DFT results

[GGA-PBEsol] GaNbO4 [F-43m]: calculated min. direct gap = 5.126 eV
[HSE06] Cu3 K3 P2 [R-3m, #166], under 4 GPa: calculated min. direct gap = 2.033 eV
[HISS] wurtzite GaAs [P6_3mc, #186], applied [0001]–[11-20] shear of +6.75%: calculated min. direct gap = 1.624 eV, strain energy per atom = 13.77 meV per atom, shear component of the stress tensor = 2.901 GPa [lab value: unstrained GaAs (F-43m): band gap 1.42 eV (300 K)]
[rev-vdW-DF2] 2H-SnS2, uniaxial strain ε = +0.8% along [11-20]: calculated min. direct gap = 1.474 eV [lab value: unstrained SnS2 (P-3m1): smallest direct gap 2.88 eV (optical measurement)]
[HSE06] Al1 Ga3 N3 P1 [R3m, #160], +2% (0001) biaxial strain: calculated min. direct gap = 0.996 eV
[HSE06] Ge1 S2 Sb2 Te2 [R3m, #160], applied [11-20]–[0001] shear of +1.2% (remark: doubtful: the gap is so narrow that the bands may be crossed or inverted): calculated min. direct gap = 0.144 eV
[HSE06] BaAg2Br8 [I422] (remark: doubtful: the run may have ended in a false, metastable or unconverged electronic or spin state): calculated min. direct gap = 0.170 eV
[AM05] Be3 Hg1 S3 Se1 [R3m, #160], uniaxial strain ε = +2% along [11-20]: calculated min. direct gap = 1.317 eV
[GLLB-SC] MgZnO2 [I41/amd]: calculated min. direct gap = 4.861 eV [lab value: MgZnO2 (alloy, P63mc): band gap 4.5 eV (film)]
[GW (G₀W₀@HSE06)] Mg6 O8 Zr1 [Fm-3m, #225]: calculated min. direct gap = 7.484 eV
[TASK] O11 V2 W2 [R-3m, #166], using the Ta2W2O11 cell parameters: calculated min. direct gap = 1.201 eV
[MN15] h-BN, +1.2% (0001) biaxial strain: calculated min. direct gap = 7.461 eV [lab value: BN (hexagonal (h-BN), P63/mmc): smallest direct gap 6.45 eV (film, doped, 300 K, photocurrent excitation spectroscopy)]
[HISS] Se2 Te4 W3 [P-6m2, #187], uniaxially strained by -2.4% along [0001], zero transverse strain: calculated min. direct gap = 0.566 eV
[mBJ] Ag1 B2 Cu1 S2 Se2 [C2, #5], +1.6% (010) biaxial strain: calculated min. direct gap = 2.364 eV
[r²SCANh] ordered Cd0.25Zn0.75O [P-4m2, #115], uniaxial strain ε = +0.5% along [001]: calculated min. direct gap = 1.487 eV [lab value: Cd0.25Zn0.75O (alloy, P63mc): band gap 2.46 eV (film, near-band-edge luminescence)]
[GW (G₀W₀@PBEsol)] wurtzite CdSe [P6_3mc, #186], uniaxial strain ε = +2% along [1-100]: calculated min. direct gap = 1.168 eV [lab value: unstrained CdSe (hexagonal, P63mc): band gap 1.74 eV]
[GGA-PBEsol] ordered Sc0.75In0.25N [P4/mmm, #123]: calculated min. direct gap = 0.250 eV
[PBEsol0] In3Al2P2As3 [R3m]: calculated min. direct gap = 2.121 eV
[r²SCAN] wurtzite-derived BeSiN2, +1.6% (001) biaxial strain: calculated min. direct gap = 6.005 eV
[HSE06] LiCuGa2Se2S2 [C2], -1.2% biaxial strain in the (010) plane: calculated min. direct gap = 2.549 eV, strain energy per atom = 1.328 meV per atom, average in-plane stress (σxx + σyy)/2 (tensile > 0) = -0.862 GPa
[optB86b-vdW] ordered GaSe0.75S1.25 [P1, #1], +2.4% (001) biaxial strain: calculated min. direct gap = 0.869 eV
[WC] ilmenite LiNbO3: calculated min. direct gap = 3.973 eV [lab value: LiNbO3 (R3c): smallest direct gap 3.9 eV (single crystal, 298 K, direct transition)]
[mBJ] Bi1 Nb1 O4 [P2/c, #13], using the InNbO4 cell parameters: calculated min. direct gap = 2.638 eV [lab value: unstrained Bi1 Nb1 O4 (P-1): band gap 3.36 eV (powder, diffuse reflectance)]
[OFR2] NaH3N3C3O3Cl [R3m, #160]: calculated min. direct gap = 4.854 eV
[HSE06] As1 Br2 Cl4 K2 Na1 [I4/mmm, #139]: calculated min. direct gap = 3.875 eV
[DD-r²SCANH] Cl1 F2 Na1 [P6_3/mmc, #194]: calculated min. direct gap = 7.408 eV
[GGA-PBEsol] H1 K1 [R3m, #160]: calculated min. direct gap = 3.349 eV
[RS-DDH+SOC] Bi1 Cl6 Rh1 [C2, #5], using the BiRhBr6 cell parameters: calculated min. direct gap = 3.602 eV
[BEEF-vdW] cubic CsCaCl3: calculated min. direct gap = 5.745 eV
[r²SCAN] Ca2NF [R-3m]: calculated min. direct gap = 2.474 eV
[r²SCAN+rVV10] GeSi7 [P-4m2], -1.5% uniaxial strain along [001]: calculated min. direct gap = 0.641 eV
[optB86b-vdW] SrZrO3 [Imma]: calculated min. direct gap = 3.742 eV